tetragonal Co₂Fe₂NiPt (P4/mmm, no. 123) was studied in EAM (force field), where its bulk modulus K equals 193 GPa.
A sheet of Mo3WSe6Te2 was studied in HSE06@PBE, where its theoretical band-gap energy equals 1.74 eV.
Substitutional phosphorus on the selenium site (PSe) (site 3 of 5) in trigonal Pt₃Se₅Te (P3m1, no. 156) (dopant: P, 20%) was studied in LDA (remark: doubtful: the average over energy may be far from the value at the Fermi level itself, and can even change the other way), where its near-Fermi-level density of states (DOS, window half-width ≈ 0.4 eV) equals 0.320 states/eV per atom.
Within HSE06@PBE, the (110) surface of 3C-SiC (F-43m) (15.5 Å film, hydrogen-capped) is found to have an EA of 3.03 eV.
Substitutional indium on the gallium site (InGa) (9-fold site) in hexagonal Ga₄Ti₅ (P6₃/mcm, no. 193) (site fraction 1/16) was studied in r2SCAN, where its unit-cell parameter a equals 7.852 angstrom, its cell parameter along the c axis equals 5.436 angstrom, its doped-site bond distance d_avg, averaged over the 9 nearest neighbours equals 2.922 angstrom and its relative change in mean atomic volume equals 1.635 %.
The (1 1 1) surface of cubic diamond (carbon) (slab thickness 4.1 Å, H-passivated) was studied in PET-OMat-S (machine-learned potential), where its E_surf with the bulk solid and H₂ molecules as reference states equals -1.001 J m-2.
A 2D form of orthorhombic boron nitride (Fmm2, no. 42) (2L) was studied in LDA (VWN), where its theoretical band-gap energy equals 3.95 eV. In experiments on BN (hexagonal, P63/mmc), the band gap is 5.9 eV (monolayer, 298 K, approximate value).
Within LDA, the (1 1 0) surface of tetragonal C₃NbTaW (I4mm, no. 107) (4.4 Å thick film) is found to have a surface formation energy of 1.84 J m-2.
The (1 1 0) surface of zinc-blende cadmium telluride (7.0 Å thick film) was studied in PBE+D3(BJ) (remark: doubtful: it includes the strain energy of another functional's geometry), where its surface formation energy equals 0.38 J m-2.
Within PBEsol, Ge substituting for Al (8-fold site) in MnNi3Al4 (P4/mmm) (6.25% Ge) is found to have a near-Fermi-level density of states (DOS, window half-width ≈ 0.4 eV) of 0.467 states/eV per atom, a spin polarization near the Fermi level of -13.09 %, a total magnetic moment per cell of 7.884 Bohr magnetons and a largest atomic spin magnetic moment of 2.031 Bohr magnetons.
Sb substituting for Sn (next to 1 Si and 3 Sn) in Sn2Si3 (C2/m) (1 in 12) was studied in PBEsol, where its substitution energy E_sub equals 0.38 eV.
rhombohedral Ag₆AsPS₆ (R3, no. 146) was studied in SCAN (remark: doubtful: it includes the strain energy of another functional's geometry), where its enthalpy of mixing ΔH_mix from the R3c end members Ag₃AsS₃ and Ag₃PS₃ equals 0.793 meV atom⁻¹.
rhombohedral BiFeMnO₆Sb (R3, no. 146) was studied in PBEsol, where its volume per atom equals 11.8 Å³/atom.
Within r2SCAN+D3(BJ), neutral interstitial hydrogen (Hᵢ) in tetragonal strontium diazenide (I4/mmm, no. 139) (N-rich case, periodic cell with 24 atoms) (remark: doubtful: it includes the strain energy of another functional's geometry) is found to have a defect formation enthalpy ΔH_f of 0.66 eV.
Within r2SCAN, a thin (001)-oriented layer of CaH₄Rb₂ (ca. 15 Å thick) is found to have an EA of 0.54 eV.
Within PBEsol, the (112̄0) surface of trigonal Co₂GeNiSi (P3m1, no. 156) (7.6 Å thick film) is found to have a near-Fermi-level density of states (DOS, window half-width ≈ 0.2 eV) of 1.015 states/eV per atom.
The (0 1 0) surface of monoclinic Ge₂SSe (Cm, no. 8) (7.7 Å thick film) was studied in RPBE (remark: doubtful: it includes the strain energy of another functional's geometry), where its surface formation energy equals -0.03 J m-2.
zinc-blende InP (F-43m) was studied in PBE+D4, where its bulk modulus K equals 66 GPa. As measured, it has a bulk modulus of 72.7 GPa.
The (1 1 0) surface of rock-salt yttrium mononitride (Fm3̄m, no. 225) (3.5 Å thick film) was studied in LDA, where its ionization potential equals 3.10 eV.
Within PBE+D3(BJ), substitutional phosphorus on the selenium site (PSe) in tetragonal As₂Li₂Mg₃Se (P4/mmm, no. 123) (site fraction 1/4) is found to have a near-Fermi-level density of states (DOS, window half-width ≈ 0.4 eV) of 0.251 states/eV per atom.
Within PBE, rhombohedral chromium(III) telluride (R3̄, no. 148) is found to have a net magnetization of 1.21 μ_B/atom. In experiments on Cr2Te3 (P-31c), the net moment is 0.8 μB/atom (from magnetisation measurements).
Within MACE-MPA-0 (machine-learned potential), substitutional vanadium on the hafnium site (site 1 of 2) in monoclinic C₅Hf₂Si₃ (Cm, no. 8) (site fraction 1/6) is found to have a substitution energy E_sub of -1.31 eV.
Within PBE, rhombohedral C₂TaZr (R3̄m, no. 166) is found to have a near-Fermi-level density of states (DOS, window half-width ≈ 0.4 eV) of 0.280 states/eV per atom.
Within PBEsol, the (112̄0) surface of rhombohedral C₂ScTa (R3̄m, no. 166) (4.8 Å thick film) is found to have a surface formation energy of 3.63 J m-2.
Within PBE+D3(BJ), orthorhombic LaLuTe₆ (Amm2, no. 38) is found to have a volume per atom of 29.6 Å³/atom.
Within PBEsol, neutral interstitial nitrogen (Nᵢ) in orthorhombic IrO₄Ti (Cmmm, no. 65) (24-atom simulation cell) is found to have a max. displacement of host atoms of 0.901 angstrom.
Within PBEsol, a thin (001)-oriented layer of CoPd (approximately 9 Å thick, {311} in cubic notation, with platinum replacing the outermost palladium) is found to have a work function φ of 5.39 eV.
trigonal S₄SeTe₃Ti₄ (P3m1, no. 156) was studied in PBE+D3(BJ), where its volume per atom equals 21.2 Å³/atom.
Within r2SCAN, neutral interstitial lithium (Liᵢ) in monoclinic LiNa₂O₆Rh₃ (C2/m, no. 12) (36-atom simulation cell) is found to have a max. displacement of host atoms of 1.035 angstrom.
Within PBEsol, the (1 1 1) surface of fcc copper (4.1 Å thick film) is found to have a mean NN distance of 2.506 angstrom, a height difference between the highest and lowest nuclei in the film of 2.039 angstrom and a minimum nearest-neighbour distance of 2.506 angstrom.
Y4TaSbNb2O16 (C2) was studied in PBEsol, where its enthalpy of mixing ΔH_mix from the C2 end members Y₂TaNbO₈ and Y₂SbNbO₈ equals -0.887 meV atom⁻¹.
The (1 1 0) surface of orthorhombic S₄SnTi (Imma, no. 74) (10.2 Å thick film) was studied in PBE+rVV10L, where its EA equals 5.43 eV.